Simulation summary

compound  symmetry  system  experiment  method  remark  result
MnCl₂ (manganese(II) chloride)  C2/m  -  -  HSE03  -  theoretical widest gap near the Fermi level 4.665 eV; theoretical gap between filled and empty levels 4.665 eV; largest spin moment on one atom 4.504 μB
Al8As7Bi  Pmm2  neutral Al vacancy (site 3 of 6), 32-atom cell  -  HSE06  -  theoretical widest gap near the Fermi level 0.840 eV; theoretical gap between filled and empty levels 0.000 eV
HfZrO₄ (HZO)  P4̄m2  -  -  HSE03  -  theoretical widest gap near the Fermi level 5.615 eV; theoretical gap between filled and empty levels 5.615 eV
YSc2InN4  R3m  neutral N vacancy (next to 3 Sc and 3 Y), 32-atom cell  -  PBE  -  theoretical widest gap near the Fermi level 0.458 eV; theoretical gap between filled and empty levels 0.000 eV
Sr₄AlTaO₈  C2/m  -  -  HSE06@PBE  -  theoretical widest gap near the Fermi level 4.850 eV; theoretical gap between filled and empty levels 4.850 eV
CdHfO₃ (cadmium hafnate)  R3c  hafnium-site indium, 1-in-6 replacement  -  LDA  -  theoretical widest gap near the Fermi level 2.264 eV; theoretical gap between filled and empty levels 0.000 eV
WMoSe2Te2  P-6m2  S substituting for Se, 1 in 8  -  HSE06@PBE  -  theoretical widest gap near the Fermi level 0.759 eV; theoretical gap between filled and empty levels 0.759 eV
HfTi₃O₈  Cm  oxygen-site nitrogen (site 1 of 8), 1-in-24 replacement  -  PBE+U  -  theoretical widest gap near the Fermi level 2.327 eV; theoretical gap between filled and empty levels 0.545 eV
LuAl₃N₄  P3m1  -  -  PBEsol+D3  -  theoretical widest gap near the Fermi level 2.802 eV; theoretical gap between filled and empty levels 2.802 eV
NbS₂Cl₂  C2/m  neutral vacant sulfur site (site 1 of 2), 30-atom supercell  undoped NbS2Cl2 (C2/m): band gap 1.89 eV (single crystal, 298 K, indirect, optical absorption)  HSE06@PBE  -  theoretical widest gap near the Fermi level 2.075 eV; theoretical gap between filled and empty levels 2.075 eV
WSSe  P-6m2  neutral S-on-Se antisite (site 1 of 2), 36-atom cell  WSSe (P3m1): optical gap 1.84 eV (film, 1 layer, photoluminescence band centre)  HSE06@PBE  -  theoretical widest gap near the Fermi level 1.077 eV; theoretical gap between filled and empty levels 1.077 eV
NaLiCr2F8  Immm  Co substituting for Cr, 1 in 6  -  HSE06  doubtful  theoretical widest gap near the Fermi level 1.884 eV